DFT results

[PBE0@PBE] trigonal Al2GaInN4 (P3m1, no. 156): calculated band gap = 2.7 eV
[LDA+U] monoclinic H2MnO2 (C2/m, no. 12): calculated band gap = 1.8 eV
[HSE06@PBE] Ga4Te2SeS, sheet, +2% uniaxial strain along a shortest lattice vector: calculated band gap = 2.1 eV
[PBEsol] B20 NiSi (P213, no. 198), uniaxial strain ∥ [001]: +2%, transverse dimensions constant: calculated band gap = 0.0 eV [experimental value: unstrained NiSi (Pnma): band gap = 0 eV (metallic, no gap)]
[PBE] GeSiO4 (F-43m): calculated band gap = 4.1 eV
[PBE0@PBE] epsilon-In2S3, +2% (10-10) biaxial strain (remark: doubtful: the step to a band edge, which was taken from another method's bands, may not hold here): calculated band gap = 1.5 eV [experimental value: unstrained In2S3 (beta, tetragonal, I41/amd): band gap = 2.0 eV (single crystal, optical absorption)]
[r²SCAN] cubic NaInRbKCl6 (F-43m, no. 216): calculated band gap = 3.8 eV
[PBE+D3(BJ)] hexagonal AlAgO2 (P63/mmc, no. 194), +1.5% (0001) biaxial strain: calculated band gap = 1.5 eV [experimental value: unstrained AlAgO2 (β, cristobalite type): band gap = 2.83 eV]
[HSE06@PBE] trigonal AlGaN2 (P3m1, no. 156), ε_[0001] = +2%, uniaxial: calculated band gap = 3.9 eV
[PBEsol] tetragonal Ba4As2O (I4/mmm, no. 139), in the Ba4Sb2O lattice: calculated band gap = 0.7 eV
[PW91] tetragonal Ti2SrBaO6 (P4mm, no. 99): calculated band gap = 1.9 eV [experimental value: Ba0.5Sr0.5TiO3 (alloy, Pm-3m): optical gap = 3.96 eV (film)]
[PBEsol] orthorhombic NbLaCa2O6 (Pmm2, no. 25): calculated band gap = 2.3 eV
[HSE06@PBE] trigonal MoW2O9 (P-3m1, no. 164): calculated band gap = 1.9 eV
[HSEsol] cubic Be4SeS3 (P-43m, no. 215): calculated band gap = 3.4 eV
[optB88-vdW] orthorhombic PtZrSi (Pnma, no. 62): calculated band gap = 0.0 eV
[optB88-vdW] HfSiO4 (P-6m2): calculated band gap = 4.5 eV [experimental value: HfSiO4 (amorphous): band gap = 6.0 eV]